Calculated properties

crystal	space group	system	functional	remark	result	observed
GdO2	Fm-3m	at 4 GPa	GGA-PBEsol	-	net spin moment 2.00 μB/atom	-
TaYBr₇Cl	P1	(100) in-plane biaxial strain of -1.2%	PBE+D3(BJ)	-	mean atomic volume 32.0 A^3/atom	-
TiReS4	P-6m2	at 6 GPa	LDA	-	theoretical VBM–CBM gap 0.00 eV	-
SnGeO4	I41/a	-	GGA-PBE	-	mean atomic volume 10.8 A^3/atom	-
InH₂F	P4/mmm	-	GGA-PBE	without LO-TO splitting	maximum zone-center phonon frequency (no LO-TO splitting) 1578 cm-1	-
antifluorite potassium selenide	-	-	SevenNet-0 (machine-learned potential)	-	mean atomic volume 38.8 A^3/atom	volume 37.69 Å³/atom (diffraction)
zinc-blende beryllium telluride	-	-	WC	-	mean atomic volume 22.2 A^3/atom	-
CoCrV2O8	C2/m	-	PBE+U	-	mean atomic volume 12.4 A^3/atom	-
CuPt-ordered GaInP₂	-	(0001) in-plane biaxial strain of +1.5%	PBE+D3(BJ)	without LO-TO splitting	maximum zone-center phonon frequency (no LO-TO splitting) 350 cm-1	unstrained GaInP2 (alloy, F-43m): highest zone-centre phonon 372 cm⁻¹ (infrared transmission)
SnTiPbBaO₆	P4/nmm	-	GGA-PBEsol	-	total energy with respect to the F4̄3m-ordered phase 1.309 meV/atom	-
Mo₂Ta₂Ge₃Si₅	Amm2	-	MACE-MPA-0 (machine-learned potential)	-	lowest zone-centre optic mode frequency (negative when imaginary) 92.43 cm-1	-
MoTiN₂	P6̄m2	(0001) in-plane biaxial strain of -0.5%	r²SCAN	-	density of states N(E) averaged over approximately E_F ± 0.2 eV 0.482 states/eV per atom; total energy per atom referenced to zero strain 0.393 meV/atom; average in-plane stress (σ_xx + σ_yy)/2 (tensile > 0) -2.075 GPa	-
Al₃NP₂	P3m1	(0001) in-plane biaxial strain of -3%	B3LYP	-	theoretical VBM–CBM gap 1.19 eV	-
Sr2InTaO6	Fm-3m	-	GGA-PBE	-	harmonic average of the effective mass of holes over crystal directions 1.285 m0	-
TiNb3Al2C2	P-3m1	+2% biaxial strain in the (0001) plane, other dimensions held	GGA-PBE	-	density of states N(E) averaged over approximately E_F ± 0.4 eV 0.411 states/eV per atom; total energy per atom referenced to zero strain 13.39 meV/atom; average in-plane stress (σ_xx + σ_yy)/2 (tensile > 0) 7.372 GPa	-
SnSi₃O₈	Immm	(010) in-plane biaxial strain of +1.5%	rigid-ion Morse (force field)	-	mean atomic volume 9.4 A^3/atom	-
SnPBr	P3m1	under an applied pressure of 1 GPa	HSE06@PBE	-	theoretical lowest direct bandgap 1.762 eV	-
TiSTe	P6₃mc	-	PBE+D3(BJ)	-	mean atomic volume 22.3 A^3/atom	-
WTa₂C₃	C2/m	+2.4% [010] uniaxial strain, lateral dimensions fixed	GGA-PBEsol	doubtful	total energy per atom referenced to zero strain 11.37 meV/atom	-
CuLi₂CsO₂	I4/mmm	-	MACE-MPA-0 (machine-learned potential)	-	mean atomic volume 14.5 A^3/atom	-
MgOsYLu	F4̄3m	-	PET-MAD-S 1.6 (machine-learned potential)	-	isotropic shear modulus μ (Hill approximation) 29.02 GPa; Young's modulus E in the Hill approximation 78.06 GPa; C11 129.8 GPa; C12 60.81 GPa; C44 25.86 GPa; ν (Hill average) 0.345	-
nickel dichloride	P3̄m1	-	rev-vdW-DF2	-	theoretical VBM–CBM gap 0.80 eV	NiCl2 (R-3m): band gap 4.7 eV
Sn₂GeSiO₈	C2	-	GGA-PBEsol	-	a-axis length 7.040 Å; lattice parameter b 7.028 Å; unit-cell edge length c 7.669 Å; crystallographic density D_x 4.080 g/cc; nearest-neighbor distance averaged over all atoms 1.741 Å; angle between the a and c axes of the conventional cell 90.37 °	-
Co4HfZrSi4	C2/m	-	GGA-PBE	-	density of states N(E) averaged over approximately E_F ± 0.2 eV 0.510 states/eV per atom	-
AlGaIn₂S₅O	Cm	-2.4% [010] uniaxial strain	HSE06@PBE	-	theoretical lowest direct bandgap 1.341 eV	-
Sn₂SiC	R3m	under an applied pressure of 4 GPa	r²SCAN	-	theoretical VBM–CBM gap 0.00 eV	-
WSiC2	Pm	-	PW91	doubtful: it includes the strain energy of another functional's geometry	ΔH_f 0.24 eV atom⁻¹	-
GaInPSb	Pmm2	-	GGA-PBEsol	-	crystallographic density D_x 5.216 g/cc; nearest-neighbor distance averaged over all atoms 2.519 Å; a-axis length 4.186 Å; lattice parameter b 4.252 Å; unit-cell edge length c 6.033 Å; average nearest-neighbor distance at the 4-coordinate In site 2.665 Å	-
HfPtSe4	C2/m	-1.5% biaxial strain in the (100) plane	LDA	-	theoretical VBM–CBM gap 0.00 eV	-
VTa₃S₁₀	Amm2	-	GGA-PBEsol	-	mean atomic volume 27.1 A^3/atom	-
monoclinic ZrO2	P21/c	+0.75% biaxial strain in the (001) plane	AM05	doubtful	harmonic average of the effective mass of holes over crystal directions 2.442 m0	-
AlRu₂Nb	P4/mmm	under +4.5% shear between [110] and [001]	GGA-PBE	-	density of states N(E) averaged over approximately E_F ± 0.2 eV 0.315 states/eV per atom; average Fermi velocity 4.400 10⁵ m/s	-